Simulation summary

Crystal, Space group, Case, Method, Remark, Result, experiment
tetragonal zircon BiVO₄, -, -, PBEsol, -, directional harmonic mean hole mass ⟨1/m_h*⟩⁻¹ 0.756 m₀, -
Ba₃GeO₄, P4/mmm, -, PBEsol, -, reflectivity R(λ = 589 nm) 21.80 %; index of refraction at 589 nm 2.717; k at 589 nm 0.283; index of refraction at 193 nm 1.545; k at 193 nm 0.797, -
LaNd2SnO, P4/mmm, "+2% biaxial strain in the (001) plane, other dimensions held", PBEsol, -, mean nearest-neighbor separation 2.687 Å; shortest O–neighbor distance in the first coordination shell 2.478 Å; maximum distance from O to its first-shell neighbors 2.495 Å, -
KZnCoH₆, P312, -, PBEsol+DMFT, -, highest long-lived on-site d-electron moment in the paramagnetic (PM) phase 0.028 Bohr magnetons; largest instantaneous d-shell moment m_inst 1.186 Bohr magnetons, -
Hf₂Ni₄ZnGa, P3̄1m, -, PET-OMat-S (machine-learned potential), -, G_H 60.77 GPa; Young's modulus (Voigt–Reuss–Hill average) 161.6 GPa; highest Gamma-point phonon wavenumber of the calculated cell 260.0 cm-1; relative energy E_rel (reference: P3̄m1 ordering) 1.936 meV per atom; polycrystalline Poisson's ratio ν (Hill average) 0.330; longitudinal sound speed in the polycrystalline material 4.775 km/s, -
Sn, R3̄m, -, GFN1-xTB (tight binding), -, volume 20.1 Å³/atom, Sn (I41/amd): volume = 27.05 Å³/atom (diffraction)
Ti₂Mo₂Ru, I4/mmm, "+2.4% [100] uniaxial strain, lateral dimensions fixed", mBEEF, -, mean density of states in a window of roughly ±0.2 eV centred on E_F 0.477 states/eV per atom; ΔE vs. the undeformed cell 8.996 meV per atom; uniaxial stress σ (positive in tension) 9.630 GPa, -
CrPt₃, I4/mmm, spin-paired calculation, r2SCAN, -, mean density of states in a window of roughly ±0.4 eV centred on E_F 1.407 states/eV per atom, -
TaIrCuIn, F4̄3m, -, optPBE-vdW, -, softest optical mode frequency at q = 0 (negative if unstable) 102.3 cm-1, -
CoPt3, Pm-3m, +1% uniaxial strain along [001], WC, -, net magnetization 0.69 μB per atom, unstrained Co0.25Pt0.75 (Pm-3m): saturation moment per atom = 0.7 μB
TiMoS₄, P6̄m2, ε_biax = +2% in the (0001) plane, r2SCAN+D3(BJ), -, volume 19.0 Å³/atom, -
AgPdSn, F-43m, -, LDA, without LO-TO splitting, highest Γ-point phonon frequency 189 cm-1, -
LaTaN₂O, P4mm, -, BEEF-vdW, -, softest optical mode frequency at q = 0 (negative if unstable) 65.07 cm-1, -
Ba2ScAl3O8, P3, -, revTPSS, doubtful: it includes the strain energy of another functional's geometry, formation energy from the elements -3.08 eV/atom, -
Ta₂TiSi₂C₅, P3m1, at p = 5 GPa, PBEsol, -, volume 12.0 Å³/atom, -
YMn₂Ni₃, P6/mmm, -, PBE, -, net magnetization 1.35 μB per atom, -
Ta7Nb, Pmmm, -, MACE-MPA-0 (machine-learned potential), without LO-TO splitting, highest Γ-point phonon frequency 175 cm-1, -
LuNiSi, I4₁md, -, HSE06, -, bulk modulus 120 GPa, -
TiW₂O₈, P3̄m1, in the unit cell of ZrW₂O₈, HSE06+D3, -, mean nearest-neighbor separation 1.790 Å; average distance from the Ti site to its 6 nearest neighbors 1.973 Å, -
BeHg₃S₄, P4̄3m, -, PBEsol, doubtful: two programs disagree under PBEsol, "average high-frequency dielectric constant 10.31; n_avg (long-wavelength limit, mean over directions) 3.211", -
Zr2W2N3, C2/m, +1.6% uniaxial strain along [100], HISS, -, calculated E_g 0.00 eV, -
CdAl₂O₄, Imma, ε_biax = +4.5% in the (001) plane, HSE06, -, calculated E_g 3.40 eV, -
RePd₅Si, P4/mmm, -, vdW-DF-C09, -, net magnetization 0.35 μB per atom, -
MgLi₂SiTe₄, I4̄2m, -, HSE06, -, D_calc 3.969 g/cc; mean nearest-neighbor separation 2.610 Å; unit cell dimension a 6.188 Å; c-axis length 12.60 Å; average distance from the Li site to its 4 nearest neighbors 2.726 Å, -